Simulation summary

Compound, Symmetry, System, Functional, Largest local spin magnetic moment μ_spin [Bohr magnetons], measured
α-BiFeO3, -, at a pressure of 10 GPa, r2SCAN meta-GGA, 3.934, "BiFeO3 (rhombohedrally distorted perovskite, R3c) at ambient pressure: ordered moment = 4.11 μB (single crystal, for Fe)"
Ba2FeNbO6 (barium iron niobium oxide), #139, -, revTPSS, 4.013, -
HgV2P4O14, #2, under biaxial strain of -3% in the (010) plane, AM05, 1.477, -
LuScMn12P7 (lutetium scandium manganese phosphide), #6, -, DFT (PBE), 2.530, -